First-principles data

Crystal & Symmetry & System & Theory & Remark & Result & observed \\
\hline
LaP₇ & P2₁/c & - & r2SCAN+rVV10 & - & net magnetic moment 0.0 μB/atom & - \\
CrYOSe₂ & C2/m & - & r²SCAN & the magnetic order is undecided & largest atomic moment 2.88 μB; magnetisation 0.00 T; lead of parallel spins over the best other order -1 meV per magnetic atom & - \\
Ru₁₉Er₅P₁₂ & P6̄2m & - & r²SCAN & - & formation energy -0.9 eV/atom & - \\
La2NiRh2 & Cmce & - & r²SCAN & - & density 8.73 g/cm³; energy above competing phases 53 meV/atom; cohesive energy 5.29 eV/atom; states at Fermi level 0.45 per eV per atom & - \\
Bi₂SmO₄Br & P4/mmm & - & r2SCAN+D4 & - & volume 18 Å³/atom & volume 17.56 Å³/atom (diffraction) \\
Ni₃YSi₂ & C2/m & (201)-oriented surface & r²SCAN & - & surface energy 2.0 J/m2 & - \\
In₈Cu₇TlS₁₆ & P1 & nonmagnetic calculation & r2SCANh & - & volume 22 Å³/atom & - \\
hexagonal Al₄SiC₄ & - & - & r2SCAN+rVV10 & - & net magnetic moment 0.0 μB/atom & - \\